Computed values

Ga2STe [R-3m] was studied in PBE, where its enthalpy of formation equals -0.27 eV/atom.
Within PBE, Al3As5Ga2 [I-4m2] ((001) biaxial strain, ε = +0.8%) is found to have an a of 4.096 angstrom, a c-axis lattice parameter of 28.42 angstrom, a crystal density of 4.145 g cm⁻³, a mean nearest-neighbour distance of 2.490 angstrom, a minimum first-shell distance around Ga of 2.499 angstrom and a distance from Ga to its farthest first-shell neighbor of 2.499 angstrom.
Within HSE06@PBE, a two-dimensional (2D) nanosheet of In6S2Se3Te (under an in-plane biaxial strain of -1.2%) is found to have a calculated smallest direct gap of 2.443 eV.
Within PBE, PbSiCSn [P3m1] is found to have an enthalpy of formation of 0.63 eV/atom.
Within HSE06, GeO4Zn3 [R3m] is found to have a calculated smallest direct gap of 2.068 eV.
C2SiTa [P3m1] (at the lattice parameters of TiSiC2) was studied in PBEsol, where its calculated VBM–CBM gap equals 0.00 eV.
Within rev-vdW-DF2, CdS4Sn3 [C2/m] is found to have a mean distance between the S site and its first-shell neighbors of 2.780 angstrom.
InGa3N4 [Pm-3m] was studied in GFN1-xTB (tight binding), where its modulus of rigidity (Hill average) equals 66.31 GPa, its Young's modulus (Voigt–Reuss–Hill average) equals 167.0 GPa, its elastic tensor component C11 equals 232.2 GPa, its elastic tensor component C12 equals 57.37 GPa, its elastic tensor component C44 equals 55.05 GPa and its Hill-averaged Poisson ratio equals 0.259.
Within PBEsol, Ge3Si5Ti2Zr2 [C2] is found to have a cell volume per atom of 15.7 Å³/atom.
Within PBEsol+U, γ-CuI [F-43m] (at 2 GPa) is found to have a cell volume per atom of 25.9 Å³/atom. Experimentally, CuI (F-43m) at ambient pressure has a volume of 27.74 Å³/atom (diffraction).
A two-dimensional (2D) nanosheet of BSb was studied in PBE, where its electron affinity χ equals 4.19 eV.
Within HSE06@PBE, tetrarooseveltite (AsBiO4) ((001) biaxial strain, ε = +2%) is found to have a calculated VBM–CBM gap of 3.95 eV.
Within PBE, FNbSe2 [P212121] (remark: doubtful: it includes the strain energy of another functional's geometry) is found to have a relative energy vs. the Amm2 polymorph of -50.63 meV atom⁻¹.
Within MACE-MPA-0 (machine-learned potential), HfZrO4 [Pmmn] is found to have a cell volume per atom of 11.5 Å³/atom.
Within revPBE, LaLuO3 [P3m1] is found to have a calculated VBM–CBM gap of 4.26 eV. As measured, LaLuO3 (Pnma) has an optical gap of 5.6 eV (at an unstated temperature, on a single crystal).
Mo2Ta2W [Fmmm] (-0.8% uniaxial strain parallel to [001]) was studied in PBE, where its DOS near E_F (about ±0.2 eV) equals 0.549 states/eV per atom.
Within WC, CoMnS2 [R-3m] is found to have a net magnetization of 1.11 Bohr magnetons per atom.
AlGa3N2Sb2 [Cmm2] was studied in PBEsol, where its crystal density equals 5.724 g cm⁻³, its mean nearest-neighbour distance equals 2.133 angstrom, its a equals 6.443 angstrom, its lattice constant b equals 7.980 angstrom, its c-axis lattice parameter equals 5.728 angstrom and its ⟨d_NN⟩ (Sb site, 4-fold coordination) equals 2.712 angstrom.
Within rev-vdW-DF2, W3ZrSe4Te4 [P3m1] is found to have an enthalpy of formation of -0.42 eV/atom.
O4Sn3Zn [I4mm] was studied in SevenNet-l3i5+D3(BJ) (machine-learned potential), where its enthalpy of formation equals -1.27 eV/atom.
hexagonal MoP was studied in LDA, where its DOS near E_F (about ±0.2 eV) equals 0.373 states/eV per atom and its mean Fermi speed equals 6.447 10⁵ m/s.
Within PBE, orthorhombic PtSi (remark: doubtful: it includes the strain energy of another functional's geometry) is found to have an enthalpy of formation of -0.66 eV/atom. In the lab, it shows a formation enthalpy of -120 kJ/mol (298.15 K).
Within HSE06@PBE, Ga3InSSe3 [P3m1] (under 1 GPa) is found to have a calculated smallest direct gap of 1.400 eV.
Within PBEsol, CoMn3 [P4/mmm] (remark: doubtful) is found to have a net magnetization of 1.43 Bohr magnetons per atom.